Simulation summary

Crystal  Symmetry  System  Theory  Remark  Result  experimental value
HfPt₂Zn  #123  -  PBEsol  -  formation energy from the elements -0.7 eV atom⁻¹  -
MoPd₃  #166  -  r2SCAN+rVV10  -  density of states within about 0.2 eV of the Fermi energy 0.951 states/eV per atom; average electron speed at the Fermi level 4.186 10⁵ m/s  -
TaPd2  Cmcm  +0.8% biaxial strain in the (001) plane  PBEsol  -  atomic volume 16 Å^3/atom  unstrained TaPd2 (Immm): volume = 15.36 Å³/atom (diffraction)
Ba₂Ag₂Al  #71  -  PBEsol  -  atomic volume 29 Å^3/atom  -
Ga₄AlN₂As₃  #160  -  r2SCAN  -  density of states within about 0.2 eV of the Fermi energy 0.055 states/eV per atom  -
MgYCu₂  #123  -  PBEsol  -  theoretical energy gap 0.0 eV  -
Rh₃IrAl₄  #123  -  r2SCAN  -  density of states within about 0.2 eV of the Fermi energy 0.267 states/eV per atom  -
SrSbAsO₆  #149  -  OFR2  doubtful  harmonic mean of the directional hole effective masses 4.274 m0  -